Calculated properties

## Mg2Sc [#227]
HSE06 hybrid DFT results
cell volume per atom: 23.4 Å3/atom

## ZnPbP2 [I-42d]
DFT-LDA results
cell volume per atom: 22.6 Å3/atom

## GaAl2BSb4 [#160]
DFT (PBEsol) results
cell volume per atom: 26.2 Å3/atom

## Zr4GaSi [I422]
HSEsol+SOC results
cell volume per atom: 19.4 Å3/atom

## SiGe4C [#156]
r2SCAN meta-GGA results
cell volume per atom: 18.7 Å3/atom

## ordered Zn0.5Cd0.5S0.25Te0.75 [#5]
HSE06 hybrid DFT results
cell volume per atom: 29.4 Å3/atom

## HfZrSi4C6 [Cm]
HSE06 hybrid DFT results
cell volume per atom: 12.0 Å3/atom

## In2GaP2Sb [#156]
vdW-DF-cx results
cell volume per atom: 27.3 Å3/atom

## wurtzite GaN [#186], (10-10) in-plane biaxial strain of +3%
PET-MAD-S 1.6 (machine-learned potential) results
cell volume per atom: 11.9 Å3/atom
measured: unstrained GaN (P63mc): volume = 11.52 Å³/atom (diffraction)

## YNiB2 [Amm2]
DFT (PBEsol) results
cell volume per atom: 13.3 Å3/atom

## PbZn4Te2Se3 [Cm]
DFT (PBEsol) results
cell volume per atom: 26.7 Å3/atom

## Hg6Se4TeS [#8]
DFT (PBEsol) results
cell volume per atom: 29.2 Å3/atom

## CsAgPtF6 [#149]
r2SCAN meta-GGA results
cell volume per atom: 21.2 Å3/atom

## Sc2In2AlN5 [C2/m]
PET-OMat-S (machine-learned potential) results
cell volume per atom: 11.6 Å3/atom

## GaBN2 [Pmc21]
PET-MAD-S 1.6 (machine-learned potential) results
cell volume per atom: 8.3 Å3/atom

## ordered Sc0.25Ga0.5Al0.25N [#25], +3% uniaxial deformation along [100]
DFT (PBEsol) results
cell volume per atom: 12.0 Å3/atom